Simulation summary

compound; symmetry; method; remark; result; experiment
Ga2SnGeS6; Fdd2; BEEF-vdW; -; volume 25.6 Å³ per atom; volume 23.79 Å³/atom (298 K, diffraction)
orthorhombic perovskite neodymium scandium oxide; -; PBE0; 4f levels left out; calculated band gap 6.93 eV; NdScO3 (Pnma): optical gap 5.52 eV (extrapolated as a direct edge, at an unstated temperature, by spectroscopic ellipsometry, on a film)